DFT results

With GGA-PBEsol, we obtain for In2BNSb2 (Cm) (remark: without LO-TO splitting) a highest optical phonon frequency at Γ of 966 cm^-1.
With HSE, we obtain for V$_{4}$Pt (C2/m) (remark: without LO-TO splitting) a highest optical phonon frequency at Γ of 309 cm^-1.
Calculations on MoPd$_{3}$ (P6$_{3}$/mmc) with PET-OMat-S (machine-learned potential) (remark: without LO-TO splitting) yield a highest optical phonon frequency at Γ of 214 cm^-1.
With GGA-PBEsol, we obtain for Ra$_{2}$LaMoO$_{6}$ (Fm$\bar{3}$m) (under biaxial strain of -1% in the (001) plane) (remark: without LO-TO splitting) a highest optical phonon frequency at Γ of 769 cm^-1.
Calculations on InMnGaF$_{6}$ (P312) (under biaxial strain of +1.5% in the (0001) plane) with PBEsol0 (remark: without LO-TO splitting) yield a highest optical phonon frequency at Γ of 517 cm^-1.
Calculations on PtGeS$_{2}$Se (C2/m) with r²SCAN+rVV10 (remark: without LO-TO splitting) yield a highest optical phonon frequency at Γ of 412 cm^-1.
With HSE, we obtain for CdZn$_{3}$Se$_{4}$ (R3m) (remark: without LO-TO splitting) a highest optical phonon frequency at Γ of 235 cm^-1.
With MACE-MPA-0+D3(BJ) (machine-learned potential), we obtain for As2OS2 (Cmc21) (remark: without LO-TO splitting) a highest optical phonon frequency at Γ of 634 cm^-1.
Calculations on BaPdCuGa (R3m) with GGA-PBEsol (remark: without LO-TO splitting) yield a highest optical phonon frequency at Γ of 209 cm^-1.
Calculations on InZnGa$_{6}$ (P4/mmm) with HSE (remark: without LO-TO splitting) yield a highest optical phonon frequency at Γ of 158 cm^-1.
Calculations on AgCuAl4 (P4/mmm) with DFT-LDA (remark: without LO-TO splitting) yield a highest optical phonon frequency at Γ of 317 cm^-1.
With r²SCAN, we obtain for BaSi$_{2}$ (P6/mmm) (uniaxially strained by -1% along [11$\bar{2}$0]) (remark: without LO-TO splitting) a highest optical phonon frequency at Γ of 432 cm^-1. Experimentally, BaSi2 (orthorhombic, Pnma) has a highest zone-centre phonon of 486 cm⁻¹ (film, Raman microscopy).
Calculations on Sc$_{2}$CSe (P6$_{3}$/mmc) with PET-OMAD-S (machine-learned potential) (remark: without LO-TO splitting) yield a highest optical phonon frequency at Γ of 548 cm^-1.
With r²SCAN, we obtain for cubic BAs (F-43m) (at 12 GPa) (remark: without LO-TO splitting) a highest optical phonon frequency at Γ of 750 cm^-1. Measurements on BAs (zinc blende, F-43m) at ambient pressure find a highest zone-centre phonon of 697.7 cm⁻¹ (single crystal, Raman spectroscopy).
With r²SCAN, we obtain for LiCd2GaTe4 (I-42m) (at 3 GPa) (remark: without LO-TO splitting) a highest optical phonon frequency at Γ of 358 cm^-1.
Calculations on defect zinc-blende Si$_{3}$P$_{4}$ with MACE-MPA-0+D3(BJ) (machine-learned potential) (remark: without LO-TO splitting) yield a highest optical phonon frequency at Γ of 463 cm^-1. As measured, Si3P4 (P-43m) has a highest zone-centre phonon of 494 cm⁻¹ (nanostructure, infrared absorption).
With GGA-PBEsol, we obtain for AlB3P2Sb2 (Cmm2) (remark: without LO-TO splitting) a highest optical phonon frequency at Γ of 619 cm^-1.
With HSE, we obtain for Cs2SrF4 (I4/mmm) (at 2 GPa) (remark: without LO-TO splitting) a highest optical phonon frequency at Γ of 391 cm^-1.
With MACE-MPA-0 (machine-learned potential), we obtain for LaTi$_{2}$CoIr (Cmcm) (remark: without LO-TO splitting) a highest optical phonon frequency at Γ of 273 cm^-1.
Calculations on RuPd$_{5}$GeSi$_{2}$ (Amm2) with MACE-MPA-0 (machine-learned potential) (remark: without LO-TO splitting) yield a highest optical phonon frequency at Γ of 357 cm^-1.
With MACE-MPA-0 (machine-learned potential), we obtain for MgCdSn$_{2}$O$_{6}$ (R3) (remark: without LO-TO splitting) a highest optical phonon frequency at Γ of 670 cm^-1.
Calculations on TiTaNbIr (F-43m) (-1.5% biaxial strain in the (001) plane, other dimensions held) with r²SCAN (remark: without LO-TO splitting) yield a highest optical phonon frequency at Γ of 271 cm^-1.
Calculations on AgCuCo$_{2}$O$_{4}$ (P$\bar{6}$m2) with GGA-PBEsol (remark: without LO-TO splitting) yield a highest optical phonon frequency at Γ of 703 cm^-1.
Calculations on ZrIrPtNi (Pmmm) with MACE-MPA-0 (machine-learned potential) (remark: without LO-TO splitting) yield a highest optical phonon frequency at Γ of 207 cm^-1.